First-principles data

According to DFT-r2SCAN, Sr3P2 in I-42d has a D_calc of 3.54 g/cm3, a decomposition energy (negative if stable) of -30 meV atom⁻¹ and a crystal binding energy relative to isolated atoms of 3.69 eV atom⁻¹. When Sr3P2 (phase not stated) is measured, the density is 2.68 g/cm³.
At the DFT-r2SCAN level, rhombohedral Mo2Sr3O9 in No. 167 shows a D_calc of 5.38 g/cm3, a decomposition energy (negative if stable) of 69 meV atom⁻¹ and a crystal binding energy relative to isolated atoms of 5.75 eV atom⁻¹.
At the r2SCAN+rVV10 level, the (114) face of tetragonal SnHg2SiAs4 in No. 82 shows a surface energy of 0.7 J/m².
According to DFT-r2SCAN, the (110) face of orthorhombic ScMn2O5 in No. 63 has a surface energy of 0.7 J/m².
At the DFT-r2SCAN level, the (010) face of monoclinic NiTeO4 in No. 14 shows a surface energy of 1.1 J/m².
At the DFT-r2SCAN level, MnRh4Zn3 in Pmmm shows a noncollinear stabilization energy relative to the most stable collinear configuration of 0.0 meV per magnetic atom, an energy lowering due to spin noncollinearity with the structure frozen of 0.0 meV per magnetic atom, an E(lowest coplanar or collinear) − E(noncoplanar) of 0.0 meV per magnetic atom, a stabilization energy of the most stable spin configuration found, collinear or not, relative to the trial's own configuration of 0.0 meV per magnetic atom, a net magnetisation per magnetic atom with non-collinear spins allowed of 4.02 μ_B and a magnetization allowing for noncollinear spins of 0.44 T.
At the DFT-r2SCAN level, Ti4CoBi2 in I4/mcm shows a formation energy from the elements of -0.3 eV atom⁻¹.
According to DFT-HSE06, Zn3Al24O40 in Cm has a calculated VBM–CBM gap of 0.0 eV.
According to r2SCAN+rVV10, monoclinic Mn5C2 in No. 15 (no spin) has a cell volume per atom of 9 Å³/atom. In experiments on Mn5C2 (C2/c), the volume is 9.66 Å³/atom (298 K, diffraction).
According to Boltzmann equation in PET-MAD, on a structure that the potential relaxed and DFT didn't, tetragonal AgGaSe2 (silver gallium diselenide) in No. 122 (temperature: 300) has an average phonon thermal conductivity at 300 K from Boltzmann transport with an ML potential of 0.91 W m⁻¹ K⁻¹, a lattice thermal conductivity along the most conductive direction at 300 K from the Boltzmann transport equation with a machine-learned potential of 0.97 W m⁻¹ K⁻¹, a κL along the lowest-κ direction at 300 K (MLIP, BTE) of 0.79 W m⁻¹ K⁻¹, a ratio of maximum to minimum directional lattice thermal conductivity at 300 K from the Boltzmann transport equation with a machine learning interatomic potential of 1.22, a mean lattice contribution to the thermal conductivity at 300 K with all elements monoisotopic (Boltzmann equation, machine-learnt potential) of 0.92 W m⁻¹ K⁻¹ and a phonon ⟨Γ/ω⟩ at 300 K (MLIP, BTE) of 4.38 %. As measured, AgGaSe2 (I-42d) has a thermal conductivity of 0.011 W/(cm K) (chalcopyrite, single crystal).
At the DFT-r2SCAN level, tetragonal TiY4N5 in No. 139 shows a cell volume per atom of 14 Å³/atom.
At the r2SCAN+rVV10 level, hexagonal BaBi2O7B2 in No. 176 shows a cell volume per atom of 14 Å³/atom.
At the DFT-PBEsol level, rock-salt tantalum monocarbide shows a ρ(300 K) for 8 nm × 8 nm wire of 19.5 uOhm cm.
At the Meep, on r2SCAN with the gap of VASP's r2SCAN+rVV10 level, diamond-cubic germanium (gap: own, wavelength: 193, period: 100, width: 30, height: 150) shows a wire-grid polarizer extinction ratio at 193 nm of 14.4 dB and a pass-axis transmittance of the wire grid at 193 nm of 34 %.
According to Boltzmann equation in r2SCAN, with Ga's mass set to 27, tetragonal Ga2CS in No. 122 (temperature: 300, mass of: Ga, mass: 27.0) has an off-diagonal share of the phonon thermal conductivity at 300 K from r2SCAN Boltzmann transport with one atomic species assigned a different mass of 0.59 %, a four-phonon contribution to the total scattering rate of heat-carrying phonons at 300 K with one element's mass modified (BTE, r2SCAN) of 5.6 %, a phonon mean free path at 50% cumulative lattice thermal conductivity at 300 K (BTE, r2SCAN, one element's mass changed) of 138.4 nm, an a-axis lattice thermal conductivity κ_lat at 300 K with mass substitution on one element (r2SCAN, phonon BTE) of 41.52 W m⁻¹ K⁻¹, a κl,b (300 K, BTE, r2SCAN, mass substitution on one element) of 41.52 W m⁻¹ K⁻¹ and a κL along c at 300 K (r2SCAN BTE, mass of one atomic species changed) of 50.92 W m⁻¹ K⁻¹.
At the r2SCAN+rVV10 level, Hf2NbTc3 in P4/mmm shows a cell volume per atom of 17 Å³/atom.